Compound  Symmetry  Case  measured  Method  Remark  Result
delafossite ScCuO2  R-3m  +1.5% biaxial strain in the (11-20) plane  -  hybrid DFT (HSE06)  -  lowest zone-center optical phonon frequency (negative if imaginary) 139.0 cm⁻¹
TlScF6  R-3  -  -  PET-OMat-S (machine-learned potential)  -  lowest zone-center optical phonon frequency (negative if imaginary) 79.86 cm⁻¹
CuInSiSe4  I-4  -  -  DFT-PBEsol  -  lowest zone-center optical phonon frequency (negative if imaginary) 62.10 cm⁻¹
thortveitite (Sc2Si2O7)  -  3 GPa  Sc2Si2O7 (C2/m) at ambient pressure: thermal conductivity = 9.3 W/(m K) (polycrystal, 295 K, steady-state thermoreflectance)  DFT (r2SCAN)  -  lowest zone-center optical phonon frequency (negative if imaginary) 140.3 cm⁻¹; orientation-averaged phonon thermal conductivity at 300 K 10.86 W/m·K; isotropic average of the lattice thermal conductivity tensor at 300 K in the absence of isotopic disorder 10.88 W/m·K
HfCo2Cu  P4/mmm  -  -  optPBE-vdW  -  lowest zone-center optical phonon frequency (negative if imaginary) 133.9 cm⁻¹
BaPdCuGa  R3m  -  -  PET-MAD-S 1.6 (machine-learned potential)  -  lowest zone-center optical phonon frequency (negative if imaginary) 56.43 cm⁻¹
Fe5Ni  P4/mmm  uniaxially strained by -1.5% along [001]  -  PET-OMat-S (machine-learned potential)  not the ground state  lowest zone-center optical phonon frequency (negative if imaginary) 73.64 cm⁻¹
Ti2MoPd  P4/mmm  -  -  EAM (force field)  -  lowest zone-center optical phonon frequency (negative if imaginary) 136.3 cm⁻¹
In2Al5As4Bi3  R3m  uniaxially strained by -1.6% along [1-100]  -  MACE-MPA-0 (machine-learned potential)  -  lowest zone-center optical phonon frequency (negative if imaginary) 16.98 cm⁻¹
TiNbWAg  Pmmm  -  -  MACE-MPA-0 (machine-learned potential)  -  lowest zone-center optical phonon frequency (negative if imaginary) 90.84 cm⁻¹
ordered Ga0.25Al0.75N  R3m  using the InAl3N4 cell parameters  -  r2SCAN+D3(BJ)  -  lowest zone-center optical phonon frequency (negative if imaginary) 131.4 cm⁻¹; one-third of the trace of the high-frequency dielectric tensor 4.708; n_avg (long-wavelength limit, mean over directions) 2.170; double refraction (ne − no) 0.011
TaW2Mo  Imm2  -  -  hybrid DFT (HSE06)  doubtful: differences from other cells or methods may come from unequal k-meshes, smearings or other settings  lowest zone-center optical phonon frequency (negative if imaginary) 154.1 cm⁻¹
VIrGa  P-62m  -  -  DFT-PBEsol  -  lowest zone-center optical phonon frequency (negative if imaginary) 83.37 cm⁻¹
SrB2O4  Cccm  -  -  hybrid DFT (HSE06)  -  lowest zone-center optical phonon frequency (negative if imaginary) 46.76 cm⁻¹
Ba3PtAu2As3  R32  -  -  HSE03  -  lowest zone-center optical phonon frequency (negative if imaginary) 61.49 cm⁻¹
Rh2InSn  P4/mmm  -  -  DFT-PBEsol  -  lowest zone-center optical phonon frequency (negative if imaginary) 107.5 cm⁻¹; phonon-limited basal-plane resistivity at 300 K 27.04 μΩ cm; phonon-limited resistivity along the c axis at 300 K 14.32 μΩ cm; electron-phonon coupling constant λ 0.550; electronic mean free path ℓ at 300 K 6.700 nm
RuBiSe  P21/c  -  -  DFT (r2SCAN)  -  lowest zone-center optical phonon frequency (negative if imaginary) 72.45 cm⁻¹; orientation-averaged phonon thermal conductivity at 300 K 11.16 W/m·K; isotropic average of the lattice thermal conductivity tensor at 300 K in the absence of isotopic disorder 11.39 W/m·K
CO2  Pnma  3 GPa  -  rVV10  -  lowest zone-center optical phonon frequency (negative if imaginary) 60.85 cm⁻¹
SrMgO2  P4/nmm  -  -  SevenNet-l3i5 (machine-learned potential)  -  lowest zone-center optical phonon frequency (negative if imaginary) 68.06 cm⁻¹
GeSb2Te4  R3m  uniaxially strained by +1% along [11-20]  -  r2SCAN+rVV10  -  lowest zone-center optical phonon frequency (negative if imaginary) 34.92 cm⁻¹
cinnabar (HgS)  P3221  [0001], [1-100] shear strain component = +0.75%  -  HSE06+D3  -  lowest zone-center optical phonon frequency (negative if imaginary) 32.56 cm⁻¹
ordered Hg0.75Zn0.25Se  I-42m  -  -  DFT (LDA)  -  lowest zone-center optical phonon frequency (negative if imaginary) 24.33 cm⁻¹
Pb3MgSe2Te2  R3m  on the lattice of Pb3CdSe2Te2  -  DFT (r2SCAN)  -  lowest zone-center optical phonon frequency (negative if imaginary) 34.02 cm⁻¹
VRh  Cmmm  uniaxially strained by +1.6% along [001]  -  DFT-PBEsol  -  lowest zone-center optical phonon frequency (negative if imaginary) 139.6 cm⁻¹
PtSSe  C2/m  (100) plane strained biaxially by +2.4%, remaining dimensions unchanged  -  optPBE-vdW  -  lowest zone-center optical phonon frequency (negative if imaginary) 91.20 cm⁻¹
Ca3Al2As4  C2/c  -2.4% biaxial strain in the (010) plane  -  PET-MAD-S 1.6 (machine-learned potential)  -  lowest zone-center optical phonon frequency (negative if imaginary) 87.31 cm⁻¹
Mg2MnI6  C2/m  on the lattice of Mg2CaI6  -  r2SCAN+rVV10  -  lowest zone-center optical phonon frequency (negative if imaginary) 42.05 cm⁻¹
In2TlAl2Sb5  Imm2  -  -  DFT (r2SCAN)  -  lowest zone-center optical phonon frequency (negative if imaginary) 25.90 cm⁻¹
ordered GaP0.25As0.5Sb0.25  I-4  -  -  hybrid DFT (HSE06)  -  lowest zone-center optical phonon frequency (negative if imaginary) 79.29 cm⁻¹
BaFe2SbAs  I4mm  -  -  hybrid DFT (HSE06)  doubtful: a missing or small moment may come from starting with too little spin, or none  lowest zone-center optical phonon frequency (negative if imaginary) 87.10 cm⁻¹
CuCdGaTe3  Cm  -  -  GAM  -  lowest zone-center optical phonon frequency (negative if imaginary) 41.02 cm⁻¹
Cs2MgH4  I4/mmm  -  -  DFT (r2SCAN)  -  lowest zone-center optical phonon frequency (negative if imaginary) 61.43 cm⁻¹